## AlCu4ScTiZn (space group P4/mmm, #123)
AM05 results
calculated bandgap energy: 0.0 eV

## AsBiCd2Sb2Sn2 (space group C2, #5), on the lattice of Zn2Sn2AsBiSb2
HSE12s results
calculated bandgap energy: 0.3 eV

## Cu2Sn (space group P4/nmm, #129)
HSE06 hybrid DFT results
calculated bandgap energy: 0.0 eV

## Ag2PbS4Sr (space group I-42m, #121), -1.5% uniaxial strain along [100]
r2SCAN meta-GGA results
calculated bandgap energy: 0.0 eV

## AgBaGa (space group P4/nmm, #129)
SOGGA results
calculated bandgap energy: 0.0 eV

## Ge2SrZn2 (space group C2/m, #12)
HSE06 hybrid DFT results
calculated bandgap energy: 0.0 eV
observed: Ge2SrZn2 (I4/mmm): band gap = 0 eV (metallic, no gap)

## CuZn (space group P-6m2, #187)
PBEsol+SOC results
calculated bandgap energy: 0.0 eV
observed: CuZn (Pm-3m): band gap = 0 eV (metallic, no gap)

## GePd5Si4 (space group P4/mmm, #123), on the lattice of Ru5GeSi4
r2SCAN meta-GGA results
calculated bandgap energy: 0.0 eV

## CMgZr3 (space group Pm-3m, #221)
WC results
calculated bandgap energy: 0.0 eV

## BiKS2 (space group P-3m1, #164)
HISS results
calculated bandgap energy: 2.2 eV
observed: BiKS2 (R-3m): band gap = 1.55 eV (powder, diffuse reflectance)

## AlAuCd2S4 (space group I-42m, #121)
HSE06 hybrid DFT results
calculated bandgap energy: 1.8 eV

## CoIn4IrSr2 (space group Amm2, #38)
r²SCAN+rVV10 results
calculated bandgap energy: 0.0 eV

## HfN2V (space group P-6, #174), on the lattice of NbVN2
HSE06 hybrid DFT results
calculated bandgap energy: 0.0 eV

## I5In4Li (space group R-3m, #166)
HISS+SOC results
calculated bandgap energy: 1.5 eV

## alpha-O7V2Zn2, +1.5% shear strain between [010] and [100]
HISS results
calculated bandgap energy: 4.7 eV

## Co4P4S3Se (space group R3, #146), -1.2% biaxial strain in the (10-10) plane
GLLB-SC results
calculated bandgap energy: 1.4 eV